First-principles data

Formula; Symmetry; Functional; Volume per atom [A^3/atom]; observed
Sr3CaCo4N4; Pmmm, No. 47; r2SCAN; 16.8; -
RbKHgGe; Ama2, No. 40; r²SCAN+rVV10; 34.3; -
CaO; -; HSE06; 13.8; volume 13.94 Å³/atom (298 K, diffraction)
Bi3Ir8Sb5Se5S3; R3, No. 146; r2SCAN; 20.0; -
Y2AsSe; P4/mmm, No. 123; r²SCAN+rVV10; 24.0; -
MgZr5Sb2; P-4m2, No. 115; r²SCAN+rVV10; 21.9; -
RbAuAl2Te4; C2/c, No. 15; r2SCAN; 36.6; -
Sn2As3; R-3m, No. 166; optB86b-vdW; 23.6; -
Tl2MgNiAl14F48; R3m, No. 160; r2SCAN; 14.0; -
Ta5Ru3; R-3m, No. 166; r2SCAN; 16.1; -
Sb2Se3; P21/m; r²SCAN+rVV10; 28.6; Sb2Se3 (Pnma): volume 26.92 Å³/atom (diffraction)
WC-type HfS; P-6m2, No. 187; r2SCAN; 17.1; -
BeSiN2; Pca2_1, No. 29; r²SCAN+rVV10; 8.3; BeSiN2 (Pna21): volume 8.36 Å³/atom (diffraction)
HfNbC2; R-3m, No. 166; r2SCAN; 11.8; -
TiGe7O16; P2, No. 3; r2SCAN; 9.3; -
Tl3InSb2Te2Se4; P3m1; r2SCAN; 30.0; -
LiLa2VO6; C2; r2SCAN; 14.1; -
BaPb2; P63/mmc; r2SCAN; 38.9; -
CuScS2; Pnma, No. 62; r²SCANh; 18.2; CuScS2 (P3m1): volume 18.40 Å³/atom (diffraction)
Sc2HO; I4_1/amd, No. 141; r2SCAN; 11.3; -
W2ReC3; P-62c; PBEsol; 10.1; -
chalcopyrite LiInTe2; I-42d; r2SCAN; 33.4; -
Ga6W7(PO4)6Te14; P3, No. 143; HSE06+D3; 18.5; -
ZnGaAlSiN4; Pc, No. 7; r²SCAN+rVV10; 10.5; -
SiSeS; Pmmn, No. 59; rev-vdW-DF2; 22.7; -
Sc2HfB6; R-3m, No. 166; r2SCAN; 10.0; -
CaO2; Cmce, No. 64; r2SCAN; 12.6; -
La2ZrTiO4N2; Pc, No. 7; r2SCAN; 13.3; -
LiNbO3-type ZnTiO3; R3c, No. 161; HSE06; 10.2; -
GaSiAsSe; C2/m, No. 12; vdW-DF3-opt2; 23.7; -
Ta3Ru2; P4/nmm, No. 129; r2SCAN; 16.1; -
AcBi2; Cmcm, No. 63; r²SCAN+rVV10; 34.4; -